DFT results

formula & space group & expt. & method & remark & atomic volume [A^3/atom] \\
\hline
Ir$_4$Fe & I4/m & - & BLYP & not the ground state & 14.8 \\
dicalcium diphosphate & C2/m & Ca2P2O7 (P41): volume = 12.27 Å³/atom (diffraction) & AM05 & - & 13.1 \\